DFT results

formula; space group; case; lab value; theory; remark; result
thallium molybdenum selenide TlMo6Se8; R-3; structure optimized with r2SCAN; -; r²SCAN + Boltzmann transport with a constant mean free path; "this method missed its lab check; a component's sign depends on the scattering that is assumed"; "ordinary low-field Hall coefficient RH for B ∥ a at 295 K (negative for electrons) 9.40 ×10⁻¹⁰ m³/C; normal Hall coefficient at 295 K in a weak magnetic field parallel to c (negative for n-type conduction) -2.42 ×10⁻¹⁰ m³/C; orientationally averaged weak-field ordinary Hall coefficient at 295 K 5.46 ×10⁻¹⁰ m³/C"
the gas-phase reaction CuCl(NH3) → CuCl + NH3; -; -; -; a collision-limit estimate on CCSD(T)//PBE0-D3(BJ); not checked against measurements; "log10 of an upper bound on the high-pressure rate constant in s⁻¹ at 200 °C -3.6; log10 of an upper bound on the high-pressure rate constant in s⁻¹ at 300 °C 0.0; log10 of an upper bound on the high-pressure rate constant in s⁻¹ at 400 °C 2.5"
the Ca vacancy on Ca-terminated I4/mmm Al4Ca(001); -; ideal cut, lowest-energy termination; -; DFT (PBEsol); "not checked against measurements; this ideal face wouldn't be stable in equilibrium"; effective formation energy at 300 °C relative to the stoichiometric bulk crystal -0.14 eV
Mo in place of one Si atom 2.6 Å below the Si-terminated MnP-type RhSi(011) surface; -; axes b < a < c; -; r²SCAN+rVV10 on rescaled rev-vdW-DF2 geometries; "the same calculation in rev-vdW-DF2 missed its lab check on pure metals; reference state: a whole plane shifted sideways, so it may depend on the slab's size"; energy change on moving the impurity to this site from an equivalent site 4.2 Å below the surface -0.57 eV
gaseous HfMe(NMe2)2⁺; -; singlet, cation of: bis(dimethylamido)(methyl)hafnium; -; ωB97X-D3(BJ); -; vibrational zero-point energy 5.430 eV
intermetallic RbAu4In6; P-6m2; -; a = 8.079, c = 4.486 Å (293 K, diffraction); r2SCAN meta-GGA; -; "lattice parameter a 8.155 Å; cell parameter along the c axis 4.507 Å"
amorphous InGaZnO4 cooled from the melt at 270 K/ps; -; "O atom (bonded to 2 Ga and 1 Zn; 3.08 Å from the defect) at an O vacancy holding two H (charge 0; as two H on metals; the missing O was bonded to 3 Zn; nearest metals Zn at 1.6 Å, Zn at 2.1 Å, Zn at 2.3 Å, Zn at 3.1 Å and In at 3.7 Å)"; -; HSE06 on r²SCAN geometries; "such values missed their lab check; a learned potential made the glass"; C_Q(¹⁷O) 4.64 MHz
SiO2/4H-SiC(11-20) interface; -; "Si atom (bonded to 3 O at 1.62 to 1.63 Å and 1 Si at 2.46 Å; 1.3 Å from the defect's centre; 4.5 Å into the amorphous SiO2 from the interface) at an O vacancy (charge 0; 4.0 Å into the amorphous SiO2 from the interface) in a stack"; -; r²SCAN ΔSCF on HSE06 geometries; "atoms' shifts narrowly missed their lab check; one small model of the interface; the frozen core made Si's shifts 12% too large in test molecules; includes this model's interface dipole"; Si 2p XPS peak shift toward higher binding energy relative to the mean line inside defect-free 4H-SiC 1.77 eV
bare Ru(0001); -; "reaction [C6H6N]* + HfCp2Cl2 → Cl* + [C6H6N]Hf(C5H5)2Cl* (HfCp2Cl2 = dichlorobis(cyclopentadienyl)hafnium) at a full inhibitor layer of aniline (bound by aniline → C6H6N* + ½ H2; 1.9 per nm²), 1.57 nm² cell, gas at 10 Pa"; -; transition-state theory on optB88-vdW//r²SCAN+rVV10; "not checked against measurements; the product can fall back, so it assumes a further step that takes 1 s; with estimated vibrations"; "log10(net TOF / s⁻¹) at 150 °C, without competing reactions 1.9; log10(net TOF / s⁻¹) at 250 °C, without competing reactions -1.2; log10(net TOF / s⁻¹) at 350 °C, without competing reactions -3.3"
pristine Mo(110); -; inhibitor layer of butyl(dimethylamino)dimethylsilane (bound by SiMe2(nBu)(NMe2) → SiC8H20N* + ½ H2), simulation cell cross-section 1.54 nm²; -; optB88-vdW//r²SCAN+rVV10; r2SCAN+rVV10 missed its lab check on layers' densities and losses; "stepwise reaction energy per added molecule for a coverage increase from 0 to 0.7 molecules/nm² -1.74 eV; stepwise reaction energy per added molecule for a coverage increase from 0.7 to 1.3 molecules/nm² -1.70 eV; stepwise reaction energy per added molecule for a coverage increase from 1.3 to 2 molecules/nm² -0.84 eV"
antiparallel bilayer of H-MoTe2 sliding from AbA BaB to AbA CbC stacking; -; sites labeled bottom to top, uppercase for anions and lowercase for cations; -; r²SCAN+rVV10; -; lattice constant a (taken from the isolated layer and kept fixed) 3.536 Å
amorphous In-Ga-Zn-O (In:Ga:Zn = 4:1:1); -; "In atom (bonded to 5 O; 3.09 Å from the defect) at interstitial H (charge -1; as H on metal; nearest metals In at 1.7 Å, In at 2.1 Å, In at 3.1 Å, Ga at 3.2 Å and Ga at 3.4 Å)"; -; LAK on r²SCAN geometries; "such values missed their lab check, which had only other elements; a learned potential made the glass; usually not the lowest form at this charge"; ¹¹⁵In quadrupolar coupling constant C_Q 221 MHz
(001)-oriented monoclinic HfO2 on amorphous SiO2; -; "Hf atom (bonded to 7 O at 2.04 to 2.21 Å; 3.4 Å from the defect's centre; 4.1 Å into the monoclinic HfO2 from the interface) at interstitial H (charge +1; 4.8 Å into the monoclinic HfO2 from the interface) in a stack"; -; HSE06 hybrid DFT; one small model of the interface; ground-state IAO charge of Hf 1.54 e
self-trapped holes (a peroxide at charge +2) in amorphous In-Ga-Zn oxide (In:Ga:Zn = 1:3:2); -; on atoms within a few Å of an O site at the top of the valence band, originally bonded to Ga at 1.84 Å, Ga at 1.86 Å, Zn at 1.97 Å, Fermi level at the conduction band minimum, against the perfect film; -; r2SCAN meta-GGA; "a learned potential made the glass; not checked against measurements, and a related check on crystals missed; a single hole may be bound too weakly; one site in one model; the holes would rather be in the valence band"; defect formation energy, q = +1 1.74 eV
β-Si3N4; P63/m; Si on N's site next to a vacancy of N, on the N site with 3 Si neighbours at a mean 1.73 Å and the N site with 3 Si neighbours at a mean 1.74 Å, net spin 1 μB at charge +3 and 0 μB at charge +2; -; HSE06 hybrid DFT; "the pair isn't bound at some charges; such values missed their lab check"; "structural relaxation energy of the q = +3 state from the atomic positions of the q = +2 state 0.64 eV; HR factor, q = +3, starting at the q = +2 geometry 10; effective phonon energy at charge +3, +3/+2 configuration coordinate 49 meV; structural relaxation energy of the q = +2 state from the atomic positions of the q = +3 state 0.70 eV; HR factor, q = +2, starting at the q = +3 geometry 11; effective phonon energy at charge +2, +3/+2 configuration coordinate 53 meV"
aqueous half-reaction [Cu(C2H3O2)(H2O)5]⁺ + e⁻ ⇌ [Cu(C2H3O2)(H2O)] + 4 H2O; -; ligand, in any protonation state: acetate; -; ωB97M-V/SMD//B3LYP-D4 with 12 explicit outer waters; the method's mean absolute error on like measurements is 0.19 V; standard reduction potential vs. SHE 0.17 V
amorphous In-Ga-Zn-O (In:Ga:Zn = 4:2:3); -; "In atom (bonded to 5 O; 2.26 Å from the defect) at an O vacancy holding two H (charge +2; as one H on metal and a hydroxyl; the missing O was bonded to 3 In; nearest metals In at 2.0 Å, In at 2.2 Å, In at 2.2 Å, Ga at 3.0 Å and Zn at 3.1 Å)"; -; r2SCAN meta-GGA; "not checked against measurements; a learned potential made the glass; without the cell's charged background, about 0.2 eV higher per unit of positive charge; with the core hole its sign may differ"; "In 1s XPS binding energy shift (initial-state approximation) referenced to the mean of all In sites in the defect-free film 0.74 eV; initial-state contribution to the In 1s binding energy shift, referenced to the same atom with no defect present 0.74 eV"
H interstitial in amorphous Ga-Zn-O (Ga:Zn = 5:1); -; -; -; HISS; "a learned potential made the glass; leaves out levels buried in the valence band"; site-to-site standard deviation of the filled Kohn-Sham H level, q = -1 0.21 eV
breaking of the Al-O bond in a cluster model of Al2O3, Al(OH)2(H2O)-OAl(OH)2(H2O), on reaction with NH3 in the aqueous phase; -; with 3 extra explicit water molecules and 1 M etchant, route where the new group first attaches to the metal; -; PBE0-D3(BJ)/SMD//B3LYP-D4; "this method missed its lab check; the metal has fewer neighbors than in many solids, so may react far more easily than its film; the metal may hold too few waters; ωB97M-V's barriers on metals are below measured ones; forms with a further bridge, which can be much lower, were left out"; "Gibbs energy of activation at 25 °C taken as the largest increase from the reactants or any preceding minimum 53.5 kJ mol⁻¹; log10 of the Eyring rate constant per bond (s⁻¹) at 25 °C and 1 M etchant 3.4"
Al(CH3)2Cl + CuCl → Al(CH3)2Cl2 + Cu reaction with all species adsorbed on Al-terminated θ-CuAl2(001); -; -; -; harmonic transition-state theory on optB88-vdW//rev-vdW-DF2; "the same calculation in rev-vdW-DF2 missed its lab check on barriers; the surface itself rearranges; further bonds break past the saddle"; log10 of the backward rate constant in site⁻¹ s⁻¹ at 300 °C and unit coverages 6.9
platinum silicide PtSi; Pnma; suspended 1.03 nm diameter [010]-oriented nanowire, longitudinal transport at 300 K, one 20-atom Pt10Si10 unit per period, from projections onto atom-centered spheres; -; r2SCAN meta-GGA; -; fraction of the ballistic conductance carried by undercoordinated atoms 70.0 %
gas-phase dissociation CF2ClCF2Cl⁻ (much stretched) → CF2ClCFCl⁻ (as loosely held pieces) + F; -; parent molecule: 1,2-dichlorotetrafluoroethane; -; ωB97M-V//ωB97X-D3(BJ); not checked against measurements; E_diss at 0 K 3.12 eV
amorphous In-Ga oxide (In:Ga = 1:1); -; "O atom (bonded to 2 In and 1 Ga; 3.06 Å from the defect) at interstitial H (charge -1; as a hydroxyl; nearest metals Ga at 2.4 Å, In at 2.6 Å, In at 2.7 Å, Ga at 2.8 Å and Ga at 2.9 Å)"; -; r2SCAN meta-GGA; "such values missed their lab check; a learned potential made the glass; the structure isn't a minimum in HSE06; metals trap two of the electrons, and in HSE06 such forms are almost never as stable as charge +1; includes a lasting rearrangement of the glass"; "C_Q(¹⁷O) 5.07 MHz; asymmetry parameter η of the electric field gradient tensor 0.31"
substitutional W at the Ni site 1.6 Å below the Ni/Si-terminated NiSi(010) surface; -; lattice parameters b < a < c; -; rev-vdW-DF2; this method missed its lab check on pure metals; "incorporation energy of W in place of Ni with respect to crystalline W and ferromagnetic crystalline Ni 1.61 eV; energy change on moving the impurity to this site from an equivalent site 5.0 Å below the surface -0.59 eV"